{"formula": "KLaTi2Bi2O2", "sg": "P4/nmm", "xc": "r2SCAN+rVV10", "net moment [μB per atom]": 0.00}
{"formula": "Ba7SrBi4Rh3IrO20", "sg": "P1", "xc": "r2SCAN+rVV10", "volume [Å³ per atom]": 15.9}
{"formula": "LiMgMnIn13GaAs16", "sg": "P1", "xc": "r2SCAN+rVV10", "remark": "the magnetic order is undecided", "net moment [μB per atom]": 0.12}
{"formula": "Sr3Ca2V3O13", "sg": "P-1", "xc": "r2SCAN+U", "volume [Å³ per atom]": 14.4}
{"formula": "TaWCN(001) surface", "sg": "Pmm2", "xc": "r2SCAN", "surface energy [J/m²]": 2.96}
{"formula": "Ba3Si2Te6(10-14) surface", "sg": "R-3c", "xc": "r2SCAN", "surface energy [J/m²]": 0.30}
{"formula": "Na3LiBa4Te4F4(111) surface", "sg": "P-42m", "xc": "r2SCAN+rVV10", "surface energy [J/m²]": 0.56}
{"formula": "ThTaMoO6", "sg": "P21/c", "xc": "r2SCAN+U+rVV10", "calculated band gap [eV]": 2.93}
{"formula": "HfAl2Ge(101) surface", "sg": "I4/mmm", "xc": "PBEsol", "work function [eV]": 4.26}
{"formula": "Zr2CO", "sg": "R-3m", "xc": "r2SCAN", "shear modulus [GPa]": 121, "Young's modulus [GPa]": 304}
{"formula": "CrB-type CaSi", "sg": "Cmcm", "xc": "r2SCAN", "net moment [μB per atom]": 0.00}
{"formula": "Rb2GdScO4", "sg": "P-31m", "xc": "r2SCAN+rVV10", "volume [Å³ per atom]": 15.9}
{"formula": "NaGdO2", "sg": "I4_1/amd", "xc": "r2SCAN", "shear modulus [GPa]": 56, "Young's modulus [GPa]": 141}
{"formula": "rutile (TiO2)", "xc": "r2SCAN+rVV10", "volume [Å³ per atom]": 10.3, "experiment": "volume = 10.41 Å³/atom (diffraction)"}
{"formula": "GaSbO4", "sg": "P2_1/c", "xc": "r2SCAN+rVV10", "density-of-states mass of the electrons [mₑ]": 0.26, "density-of-states mass of the holes [mₑ]": 1.52, "electrons' least distance to the next band, among the states near their edge [eV]": 3.93, "electron mass in the lightest direction [mₑ]": 0.23, "electron mass in the heaviest direction [mₑ]": 0.30, "distance from the electrons' edge to the other spin's [eV]": 0.00}
{"formula": "NiP2", "sg": "Pnnm", "xc": "r2SCAN", "shear modulus [GPa]": 101, "Young's modulus [GPa]": 248}
{"formula": "InBAs2", "sg": "I-42d", "xc": "HSE06", "calculated band gap [eV]": 1.29}
{"formula": "Ca2Zn2As2Te", "sg": "R-3m", "case": "H at an interstitial site (H_i)", "xc": "the study of a defect (r2SCAN, against HSE06's band edges)", "defect's formation energy in mid-gap, under the growth that favours it [eV]": 1.76}
{"formula": "Ca7Cd4Sb4Te5", "sg": "R-3m", "xc": "a fit to the RPA's screening (on r2SCAN's bands)", "inverse range of the screening [Å⁻¹]": 1.17}
{"formula": "NaCl-type SnTe", "xc": "r2SCAN+rVV10", "density [g/cm³]": 6.45, "energy above competing phases [meV/atom]": -39, "cohesive energy [eV/atom]": 3.27, "states at Fermi level [per eV per atom]": 0.00, "experiment": "density = 6.45 g/cm³ (cubic), cohesive energy = 568 kJ/mol (heats of formation)"}
{"formula": "MgCd2Se2S", "sg": "Cmc2_1", "case": "As on the Se site (AsSe)", "xc": "the study of a defect (r2SCAN+rVV10, along one configuration coordinate)", "defect's Huang-Rhys factor": 12.5, "room-temperature width of the acceptor's emission band [eV]": 0.31}
{"formula": "WMo2S14", "sg": "P312", "xc": "HSE06+D3", "calculated least direct gap [eV]": 2.39, "density [g/cm³]": 3.53}
{"formula": "Cu2CdSn3S8", "sg": "P4_332", "case": "nonmagnetic calculation", "xc": "r2SCAN+rVV10", "density [g/cm³]": 4.93, "cohesive energy [eV/atom]": 3.73}
{"formula": "Mg3ZnInSbTe4", "sg": "Cm", "xc": "derived from a search for surface states (r2SCAN)", "remark": "may differ on a face or cut of like energy", "share of the crystal's semilocal gap that the face keeps [%]": 95}